Simulation summary

| compound | symmetry | system | method | remark | calculated band gap [eV] | experiment |
|---|---|---|---|---|---|---|
| Mg1 S1 Se2 Zn2 | Imm2, #44 | - | B3PW91 | - | 3.12 | - |
| Ba5 Hf4 O13 | I4/mmm, #139 | +2% strain along [001], no Poisson relaxation | HSE06 | - | 5.12 | - |
| Rb1 Rh1 S2 | R-3m, #166 | - | PBEsol+DMFT | - | 1.43 | - |
| Al3 Cu1 Li1 Ni1 Y3 | P-62c, #190 | - | HSE06 | - | 0.00 | - |
| C8H21NO4Te | P-1, #2 | - | HSE06+D3(BJ) | - | 4.71 | - |
| TaNb4VC3 | Cm | - | optB88-vdW | - | 0.00 | - |
| Sc3Ga2Al2N7 | R3m | - | PBEsol | - | 0.64 | - |
| AgTlMnTe2 | F222 | at 2 GPa | PBEsol+DMFT | - | 0.99 | - |
| MnCr2GeSe6 | R3 | - | PBEsol | - | 0.00 | - |
| Li2MoSe4 | Fd-3m | - | GW (G0W0 from HSE06) | - | 1.43 | - |
| C5 Ca4 Fe1 Ni2 | C2/m, #12 | (001)-plane biaxial strain: +3%, cell clamped out of plane | r2SCAN | not the ground state | 0.00 | - |
| LaLuO3 | Pnma | -2.4% biaxial strain in the (100) plane | r2SCAN | - | 4.66 | LaLuO3 (Pnma): optical gap = 5.6 eV (at an unstated temperature, on a single crystal) |
| chalcopyrite cadmium germanium diarsenide | - | - | LAK | doubtful: the gap is so narrow that the bands may be crossed or inverted | 0.14 | band gap = 0.53 eV (0 K) |
| Co1 Fe6 Ni1 | P-6m2, #187 | - | r2SCAN | - | 0.00 | - |
| Cu1 Mn1 O2 | R-3m, #166 | - | MS0 | - | 0.00 | - |
| O2 S1 Sc6 Zr3 | C2/m, #12 | - | optB88-vdW | - | 0.00 | - |